Calculated properties

Q: What does LDA give for VPbO2 in R-3m?
A: The net magnetization is 0.44 μ_B/atom.

Task: estimate the r2SCAN result for MnNi3 in I4/mmm.
Answer: average volume per atom 11.2 Å³ per atom
In the lab, MnNi3 (Pm-3m) shows a volume of 11.60 Å³/atom (diffraction).

Q: What does HSE06 give for α-Al4SiC4 (-3% (0001) biaxial strain)?
A: The strain perpendicular to the (0001) plane is 0.847 %.

Q: What does HSE06 give for PtCuAl3 in I4mm?
A: The computed energy band gap is 0.00 eV.

Q: What does r2SCAN give for V5W3Pd4 in Imm2?
A: The energy difference ΔE with respect to the I4mm arrangement having 50% dissimilar-atom pairs is -86.81 meV atom⁻¹.

Q: What does r2SCAN give for Ca4Se3 in R-3m?
A: The average volume per atom is 29.1 Å³ per atom.

Q: What does SevenNet-0 (machine-learned potential) give for FeCuGa2 in P4/mmm?
A: The B0 is 114 GPa.

Task: estimate the r2SCAN result for V8Zn in I4/mmm (-0.5% [100] uniaxial strain) (remark: doubtful: the average over energy may be far from the value at the Fermi level itself, and can even change the other way).
Answer: electronic DOS in a window of about ±0.2 eV centered on the Fermi energy 1.169 states/eV per atom

Q: What does r2SCAN give for BaRuPF in P4/nmm (-1% [100] uniaxial strain)?
A: The average volume per atom is 19.4 Å³ per atom.

Q: What does vdW-DF give for SnC2N2Se2 in P-1 (at a pressure of 3 GPa) (remark: doubtful)?
A: The average electron effective mass is 1.41 m_0.

Q: What does r2SCAN give for Pt7Ni3 in C2/m (ferromagnetically ordered)?
A: The E_f is -0.10 eV per atom.
As measured, Pt0.7Ni0.3 (alloy, Fm-3m) has a formation enthalpy of -7.238 kJ/mol (298 K, solid solution, from solid Pt and Ni).

Task: estimate the optB86b-vdW+U+SOC result for GdOCl in P4/nmm.
Answer: highest spin magnetic moment among all atomic sites 6.803 μB and maximum absolute local orbital moment 0.009 μB

Q: What does MACE-MPA-0+D3(BJ) (machine-learned potential) give for CaS2O5 in C2/c?
A: The E_f is -2.00 eV per atom.

Q: What does MACE-MPA-0 (machine-learned potential) give for Pb2CdSnSe2S2 in Pm?
A: The average volume per atom is 26.3 Å³ per atom.

Task: estimate the PBEsol result for YSn3 in P4/mmm (on the lattice of NpSn3).
Answer: average nearest-neighbor distance 3.224 angstrom and average Y-site bond length (12 nearest neighbors) 3.230 angstrom

Q: What does SevenNet-l3i5+D3(BJ) (machine-learned potential) give for Ba2AlNbO6 in Fm-3m?
A: The polycrystalline longitudinal elastic wave velocity vl is 6.766 km/s, the polycrystalline transverse sound velocity is 3.815 km/s and the Debye temperature derived from elastic moduli is 538.7 K.

Q: What does r2SCAN give for MgAg2F8 in I422?
A: The E_f is -1.87 eV per atom.

Q: What does PBEsol give for D019 Fe3Sn in P63/mmc?
A: The net magnetization is 1.64 μ_B/atom.
Experiment gives it a net moment of 1.7 μB/atom (at 2 K, by SQUID magnetometry, on a single crystal).

Task: estimate the PBEsol result for Nb3Ru in Pm-3n (+0.5% [111] uniaxial strain).
Answer: average volume per atom 16.6 Å³ per atom

Q: What does PBEsol give for Co3Au7 in C2/m?
A: The computed energy band gap is 0.00 eV.

Task: estimate the PBEsol result for Ge5Si8C in R3m (-2% (0001) biaxial strain).
Answer: electronic DOS in a window of about ±0.4 eV centered on the Fermi energy 0.103 states/eV per atom, strain energy 9.865 meV atom⁻¹ and half-trace of the in-plane stress tensor (compression negative) -4.038 GPa

Task: estimate the AM05 result for Cr2Hf2C3 in R3m (+1% biaxial strain in the (10-10) plane) (remark: doubtful: the average over energy may be far from the value at the Fermi level itself, and can even change the other way).
Answer: electronic DOS in a window of about ±0.2 eV centered on the Fermi energy 0.304 states/eV per atom

Task: estimate the HSE06 result for Ti3In in Cmcm (remark: doubtful: the average over energy may be far from the value at the Fermi level itself, and can even change the other way).
Answer: electronic DOS in a window of about ±0.2 eV centered on the Fermi energy 0.558 states/eV per atom

Q: What does HSEsol give for SbIn3S6 in P2_1/m?
A: The computed direct band gap is 2.240 eV.